First-principles data

1. orthorhombic GeSe, (100) in-plane biaxial strain of -2%: rVV10 unit cell dimension a 11.41 Å, b-axis length 3.872 Å, c lattice constant 4.395 Å, calculated density 5.185 g/cc, average nearest-neighbour interatomic distance 2.619 Å, minimum distance from Ge to its nearest neighbors 2.619 Å [observed: GeSe (Pnma): a = 10.842, b = 3.839, c = 4.395 Å (295 K, powder XRD, on the paper's own axes); unstrained GeSe (orthorhombic, Pnma): density 5.52 g/cm³]
2. wurtzite AlP: MACE-MPA-0 (machine-learned potential) frequency of the lowest Γ-point optical mode (negative values denote imaginary frequencies) 108.8 cm^-1
3. orthorhombic Cd<sub>2</sub>Rh<sub>2</sub>NdGd (space group #62): PBE+U cell volume per atom 22 Å³ per atom
4. orthorhombic Sn<sub>2</sub>CoAu (space group #51): PET-OMat-S (machine-learned potential) frequency of the lowest Γ-point optical mode (negative values denote imaginary frequencies) 24.20 cm^-1
5. AlB2-type TiB<sub>2</sub>: RPBE (remark: doubtful: it includes the strain energy of another functional's geometry) E<sub>form</sub> -1.0 eV per atom [observed: formation enthalpy -323.6 kJ/mol (298 K, oxygen bomb calorimetry)]
6. hexagonal AgAu (space group #187): DFT (PBE) DOS at the Fermi level 0.310 states/eV per atom, Fermi velocity averaged over the Fermi surface 12.30 10⁵ m/s
7. monoclinic In<sub>2</sub>Mg<sub>3</sub>GeO<sub>8</sub> (space group #8), with the lattice vectors of Cd<sub>3</sub>In<sub>2</sub>GeO<sub>8</sub>: DFT (PBEsol) average nearest-neighbour interatomic distance 2.043 Å, average distance from the Mg site to its first coordination shell 2.124 Å
8. orthorhombic WHfO<sub>5</sub> (space group #31), (010) in-plane biaxial strain of -0.5%: PBE0@PBE computed VBM–CBM gap 3.0 eV
9. Sc4AlInN6 (space group C2): HSE03 computed VBM–CBM gap 2.0 eV
10. monoclinic RuO<sub>4</sub> (space group #15), P = 8 GPa: rev-vdW-DF2 (remark: doubtful) reciprocal of the direction-averaged inverse hole effective mass 1.462 mₑ
11. rhombohedral Pb<sub>3</sub>Sn<sub>2</sub>Ge<sub>5</sub> (space group #160): DFT (PBEsol) cell volume per atom 30 Å³ per atom
12. monoclinic ZnI<sub>2</sub>O<sub>6</sub> (space group #4), (001) in-plane biaxial strain of +1.5%: DFT (PBEsol) ΔE vs. the undeformed cell 0.832 meV/atom, mean in-plane stress (negative in compression) 0.862 GPa